{"compound": "ordered AlSb0.25P0.75", "space_group": "#215", "system": "+2% axial strain in the [001] direction", "method": "GW (G0W0@PBE)", "computed E_gap [eV]": 1.12}
{"compound": "Cs2NaCoF6", "space_group": "#225", "system": "-1.5% strain along [111], no Poisson relaxation", "method": "PBE", "magnetization M [μB per atom]": 0.40}
{"compound": "Pb7Sn", "space_group": "#156", "method": "PBE", "density of states within about 0.2 eV of the Fermi energy [states/eV per atom]": 0.273}
{"compound": "NiAs-type CuSn", "method": "PBEsol", "density of states within about 0.2 eV of the Fermi energy [states/eV per atom]": 0.313, "average electron speed at the Fermi level [10⁵ m/s]": 11.31, "VRH shear modulus G [GPa]": 40.03, "Hill Young's modulus EH [GPa]": 104.9, "C11 [GPa]": 133.5, "C12 [GPa]": 83.15}
{"compound": "YNbO4", "space_group": "#4", "method": "revPBE", "remark": "doubtful: it includes the strain energy of another functional's geometry", "E_f [eV per atom]": -2.93}
{"compound": "ordered Hf0.5Zr0.5O2", "space_group": "#88", "method": "PW91", "computed E_gap [eV]": 4.28}
{"compound": "rhombohedral Sb2Se3", "space_group": "#166", "method": "PBE+D3(BJ)", "ρ_calc [g cm⁻³]": 6.090, "mean nearest-neighbour (NN) spacing [Å]": 2.835, "cell parameter a [Å]": 4.022, "unit-cell edge length c [Å]": 28.06, "average first-shell bond length around the Se site [Å]": 2.887, "observed": "Sb2Se3 (R-3m): a = 4.02 Å (film, 15 nm, RHEED); Sb2Se3 (orthorhombic, Pnma): density 5.81 g/cm³"}
{"compound": "Fe2Co3Ni3", "space_group": "#115", "system": "biaxial ε∥ = -3%, (001) plane", "method": "PET-OMat-S (machine-learned potential)", "energy relative to the unstrained structure [meV per atom]": 13.02, "average of the two in-plane principal stresses (tension taken as positive) [GPa]": -6.699}
{"compound": "EuZnAl", "space_group": "#62", "method": "PBE+U", "cell parameter a [Å]": 7.741, "cell parameter along the b axis [Å]": 4.707, "unit-cell edge length c [Å]": 7.753}
{"compound": "NbHf2MoC4", "space_group": "#35", "method": "LDA", "density of states within about 0.2 eV of the Fermi energy [states/eV per atom]": 0.690}
{"compound": "SnSSe", "space_group": "#12", "method": "r2SCAN+D3(BJ)", "E_f [eV per atom]": -0.51}
{"compound": "Sc2GeSiO7", "space_group": "Cm", "system": "+0.8% biaxial strain in the (001) plane", "method": "PET-OMat-S (machine-learned potential)", "energy relative to the unstrained structure [meV per atom]": 0.889, "average of the two in-plane principal stresses (tension taken as positive) [GPa]": 1.440}